DFT results

## BiSbS3 [C2/m]
DFT-LDA results
calculated energy band gap: 0.49 eV

## w-boron nitride, +0.8% biaxial strain in the (10-10) plane
DFT (PBEsol) results
remark: without LO-TO splitting
highest phonon wavenumber at q = 0 (without LO–TO splitting): 1106 cm^-1
experiment: unstrained BN (hexagonal layered (h-BN), P63/mmc): highest zone-centre phonon 1365 cm⁻¹ (powder, Raman spectroscopy)

## Cs2RbLaCl6 [Fm-3m]
HSE03 results
calculated Eg (direct): 5.859 eV

## CsRbH2 [P4/mmm]
WC results
remark: doubtful: it includes the strain energy of another functional's geometry
ΔHf: -0.18 eV atom⁻¹

## SnGeTe2 [P4/mmm]
DFT (PBE) results
ΔHf: -0.16 eV atom⁻¹

## MgSe2 [I4/mmm]
PBE+D3(BJ) results
remark: without LO-TO splitting
highest phonon wavenumber at q = 0 (without LO–TO splitting): 210 cm^-1

## Cu3SbSe4 [R3m], at 1.5 GPa
PBE+D2 results
calculated energy band gap: 0.00 eV
experiment: Cu3SbSe4 (stannite type, I-42m) at ambient pressure: band gap 0.3 eV (298 K)

## Mo2Co [Fm-3m], at 3 GPa
DFT (PBE) results
mean density of states in a window of roughly ±0.2 eV centred on EF: 1.214 states/eV per atom
mean Fermi velocity ⟨vF⟩: 3.484 10⁵ m/s

## Mg2Sb2Te5 [P-3m1]
PET-OMat-S (machine-learned potential) results
remark: doubtful: it includes the strain energy of another functional's geometry
ΔHf: -0.42 eV atom⁻¹

## Re3P [I-42m]
PET-OMat-S (machine-learned potential) results
B0: 273 GPa

## Sn7ZnO8 [Pmm2], -1.5% biaxial strain in the (001) plane
r2SCAN+D3(BJ) results
a: 3.758 angstrom
b-axis lattice constant: 7.447 angstrom
lattice constant c: 9.608 angstrom
density ρ: 6.327 g/cc
⟨dNN⟩: 2.144 angstrom
distance from oxygen to the closest atom in its first coordination shell: 1.989 angstrom

## TiTa [P3m1], at 1.5 GPa
EAM (force field) results
V/N: 17.5 A^3/atom

## cuprite red copper oxide, +2.4% biaxial strain in the (001) plane
rigid-ion Morse (force field) results
remark: without LO-TO splitting
highest phonon wavenumber at q = 0 (without LO–TO splitting): 728 cm^-1
experiment: unstrained Cu2O (Pn-3m): highest zone-centre phonon 79 meV (Γ4- (Γ15-) mode)

## cubic LaAlO3 [Pm-3m], -2% biaxial strain in the (111) plane
GW (G0W0@PBE) results
calculated Eg (direct): 4.884 eV
experiment: unstrained LaAlO3 (perovskite, R-3c): band gap 5.6 eV

## Pd3Ga [Pm-3m]
DFT (PBE) results
calculated energy band gap: 0.00 eV

## Li2Co3TaO8 [R-3m]
MACE-MPA-0 (machine-learned potential) results
B0: 84 GPa

## CdMnAsCl [R3m], -1% biaxial strain in the (10-10) plane
PET-OMat-S (machine-learned potential) results
remark: not the ground state
energy relative to the unstrained structure: 0.622 meV per atom
mean in-plane stress σ∥ (positive = tensile): -0.344 GPa

## K2PbSnIBr5 [Pmmm]
DFT (PBEsol) results
density ρ: 3.838 g/cc
⟨dNN⟩: 3.112 angstrom
a: 5.772 angstrom
b-axis lattice constant: 6.033 angstrom
lattice constant c: 11.56 angstrom
mean bond length between the K site and its 12 nearest neighbours: 4.148 angstrom

## SnCSi2O8 [P3m1], at 1.5 GPa
DFT (PBEsol) results
a: 5.259 angstrom
lattice constant c: 8.663 angstrom
density ρ: 2.520 g/cc
⟨dNN⟩: 1.528 angstrom
distance from oxygen to the closest atom in its first coordination shell: 1.364 angstrom
longest center-to-vertex distance in the O coordination polyhedron: 1.609 angstrom

## CoNiSi2 [P21]
DFT (PBE) results
ΔHf: -0.52 eV atom⁻¹

## Ba2TiZrO6 [P4/mmm]
rev-vdW-DF2 results
calculated energy band gap: 2.19 eV
experiment: Ba2TiZrO6 (alloy, Pm-3m): band gap 3.3 eV (diffuse reflectance)

## In3Al2GaP3As3 [Cm], -3% uniaxial strain along [001]
PET-OMat-S (machine-learned potential) results
V/N: 24.6 A^3/atom

## Ga3AlP2As2 [Pmm2], +2% uniaxial strain along [001], other dimensions held
PET-OMat-S (machine-learned potential) results
energy relative to the unstrained structure: 3.013 meV per atom
uniaxial stress (tension positive): 2.148 GPa

## YSc [P-6m2], +0.75% uniaxial strain along [0001]
DFT (PBEsol) results
mean density of states in a window of roughly ±0.2 eV centred on EF: 1.939 states/eV per atom
mean Fermi velocity ⟨vF⟩: 2.546 10⁵ m/s
energy relative to the unstrained structure: 0.544 meV per atom
uniaxial stress (tension positive): 0.614 GPa